Computed values

Pd2Ni2GeSi3 [Pm], +1% biaxial strain in the (001) plane, other dimensions held by DFT-PBEsol → mean distance to the nearest neighbour 2.357 Å, shortest distance from Ge to its first shell of neighbours 2.343 Å, longest distance from Ge to its first shell of neighbours 2.542 Å
LaInN2 [No. 123], external pressure of 12 GPa by r2SCAN+rVV10 (remark: doubtful) → mean Fermi velocity 3.211 10⁵ m/s
Bi2Mn2O3Se2 [No. 139], uniaxially strained by +3% along [100], zero transverse strain by DFT (LDA) (remark: not the ground state) → net magnetic moment 1.0 μB per atom
TaNbVN3 [No. 38] by DFT-r2SCAN → volume 10 Å³ per atom
rutile (TiO2) by PW91 → calculated band gap 1.8 eV [expt.: band gap 3.03 eV (rutile, bulk)]
cubic SrTiO3, (111) in-plane biaxial strain of +1% by DFT-PBE → volume 12 Å³ per atom [expt.: unstrained SrTiO3 (Pm-3m): volume 11.91 Å³/atom (diffraction)]
HfMoN2 [P-6m2] by PET-OMat-S (machine-learned potential) → volume 11 Å³ per atom
H4CoO2Cl2 [No. 12] by DFT-r2SCAN → calculated band gap 1.5 eV
LaTaO4 [P-4m2], on the lattice of LuTaO4 by DFT-PBEsol (remark: doubtful) → mean distance from the La site to its 4 nearest neighbours 2.323 Å
Li2TaSbO6 [No. 146] by DFT-PBE → formation energy -2.2 eV per atom
beta-SrSi2 [No. 141] by PET-OMAD-S (machine-learned potential) → volume 22 Å³ per atom [expt.: volume 22.63 Å³/atom (diffraction)]
Cs2SnI6 [Fm-3m] by PET-MAD-S 1.6 (machine-learned potential) → longitudinal speed of sound in a polycrystal 1.843 km/s, transverse speed of sound in a polycrystal 0.975 km/s, elastic Debye temperature 91.25 K
Pb3SiS [P3m1], at 2 GPa by DFT-PBE → density of states within about 0.2 eV of the Fermi level 0.510 states/eV per atom
TaWCo6 [P-6m2], +1.5% biaxial strain in the (0001) plane, other dimensions held by DFT (LDA) → density of states within about 0.2 eV of the Fermi level 0.970 states/eV per atom, energy relative to the unstrained cell 10.98 meV/atom, mean in-plane stress, positive in tension 10.26 GPa
Ta5O12 [No. 5] by DFT-PBE → mean distance from the Ta site to its first shell of neighbours 1.941 Å
PbO, free-standing 2D crystal, in-plane strain: +1.5%, biaxial by DFT-PBEsol → energy relative to the unstrained cell 2.430 meV/atom, mean in-plane stress, positive in tension 0.794 N/m